First-principles data

Q: What does DFT-HSE06 give for a (010)-oriented Ba₃Te₄O₁₁ surface (P1̄, triclinic) (outermost layer Ba, subsurface O, from the bulk band edges)?
A: The E_vac − E_VBM is 5.3 eV.

Task: estimate the DFT-HSE06 result for the (001) surface of alpha-RuP4 (P21/c) (ending in half a plane of P over P, from the bulk band edges).
Answer: E_vac − E_VBM 5.6 eV

Q: What does DFT-HSE06 give for the (11-20) surface of LaCuZnP2 (P3m1) (ending in LaCuZnP2 over LaCuZnP2, from the bulk band edges)?
A: The E_vac − E_VBM is 3.9 eV.

Q: What does DFT-HSE06 give for a (100)-oriented CaWO₄ surface (I4₁/amd, tetragonal) (outermost layer O, subsurface CaWO₂, from the bulk band edges)?
A: The E_vac − E_VBM is 8.9 eV.

Task: estimate the r²SCAN+rVV10 result for the (100) surface of MgCdSe2 (P-4m2) (ending in MgSe over CdSe, from the bulk band edges).
Answer: E_vac − E_VBM 6.1 eV

Task: estimate the DFT-r2SCAN result for a (101) slab of mullite-type PbAlO(BO₃) (outermost layer O, subsurface B, Pb, 2 O, Pb and O, from the bulk band edges).
Answer: E_vac − E_VBM 6.8 eV

Task: estimate the DFT-r2SCAN result for a (100)-oriented W₃TeO₁₂ surface (P1, triclinic) (outermost layer 2 O, subsurface O and 2 W, from the bulk band edges).
Answer: E_vac − E_VBM 9.2 eV

Q: What does DFT-HSE06 give for a (010)-oriented o-P₂O₅ surface (outermost layer O, subsurface P, from the bulk band edges)?
A: The E_vac − E_VBM is 12.8 eV.

Q: What does DFT-HSE06 give for a (100)-oriented TeO₂ surface (C2/c, monoclinic) (outermost layer O, subsurface Te, from the bulk band edges)?
A: The E_vac − E_VBM is 7.6 eV.

Q: What does DFT-r2SCAN give for a (001)-oriented defect chalcopyrite MnGa₂Se₄ surface (outermost layer half a plane of Ga, subsurface 2 Se, from the bulk band edges)?
A: The E_vac − E_VBM is 5.8 eV.

Task: estimate the DFT-r2SCAN result for the (010) surface of alpha'-Sr2SiO4 (Pnma) (ending in O over Sr2SiO2, from the bulk band edges).
Answer: E_vac − E_VBM 5.7 eV

Q: What does DFT-HSE06 give for a (101)-oriented MgCdTe₂ surface (Pm, monoclinic) (outermost layer MgTe (out of MgCdTe₂), subsurface MgCdTe₂, from the bulk band edges)?
A: The E_vac − E_VBM is 5.2 eV.

Q: What does r²SCAN+rVV10 give for a (131)-oriented beta-SnSe surface (Cmcm, orthorhombic) (outermost layer Sn, subsurface Se, from the bulk band edges)?
A: The E_vac − E_VBM is 4.6 eV.
Measurements on SnSe (orthorhombic (GeS-type, Pnma)) find an ionisation energy of 4.92 eV ((100) face, XPS secondary cut-off).

Task: estimate the DFT-r2SCAN result for a (001)-oriented Ba₂BiO₄ surface (P1, triclinic) (outermost layer O, subsurface O, 2 Ba and O, from the bulk band edges).
Answer: E_vac − E_VBM 2.5 eV

Q: What does DFT-HSE06 give for the (110) surface of Cu2MgSiTeSe3 (Cm) (ending in half a plane of Mg over Se, from the bulk band edges)?
A: The E_vac − E_VBM is 6.1 eV.

Q: What does DFT-HSE06 give for a (001) slab of anglesite (PbSO₄) (outermost layer O, subsurface O and Pb, from the bulk band edges)?
A: The E_vac − E_VBM is 8.4 eV.

Task: estimate the DFT-HSE06 result for a (110)-oriented kesterite-type Cu₂MgSnSe₄ surface (outermost layer Se, subsurface CuMg, from the bulk band edges).
Answer: E_vac − E_VBM 6.2 eV

Task: estimate the r²SCAN+rVV10 result for a (110)-oriented HgCd₃Se₄ surface (P4̄3m, cubic) (outermost layer Cd₂Se₂, subsurface HgCdSe₂, from the bulk band edges).
Answer: E_vac − E_VBM 5.8 eV

Q: What does r²SCAN+U give for a (011̄2)-oriented Co₂GeO₄ surface (R3̄m, rhombohedral) (outermost layer Ge, subsurface Co₂O₄, from the bulk band edges)?
A: The E_vac − E_VBM is 5.3 eV.

Task: estimate the DFT-r2SCAN result for a (112)-oriented scheelite SrWO₄ surface (outermost layer O, subsurface O, from the bulk band edges).
Answer: E_vac − E_VBM 7.7 eV

Task: estimate the DFT-HSE06 result for a (021)-oriented BaRh₂Si₉ surface (C2/c, monoclinic) (outermost layer Si, subsurface BaRh, from the bulk band edges).
Answer: E_vac − E_VBM 4.1 eV

Q: What does DFT-HSE06 give for a (001)-oriented BaCuSi₂P₃ surface (P2₁/m, monoclinic) (outermost layer Ba, subsurface 2 P, from the bulk band edges)?
A: The E_vac − E_VBM is 2.2 eV.

Task: estimate the DFT-HSE06 result for a (101̄)-oriented Mg₃ZnO₄ surface (Cm, monoclinic) (outermost layer MgZnO₂, subsurface Mg₂O₂, from the bulk band edges).
Answer: E_vac − E_VBM 7.0 eV

Task: estimate the r²SCAN+rVV10 result for a (011)-oriented C₅H₄N₂O₅Pb surface (P2₁/c, monoclinic) (outermost layer HO, subsurface CN (out of C₂H₅ON₂), CH₅ON (out of C₂H₅ON₂) and C, from the bulk band edges).
Answer: E_vac − E_VBM 6.4 eV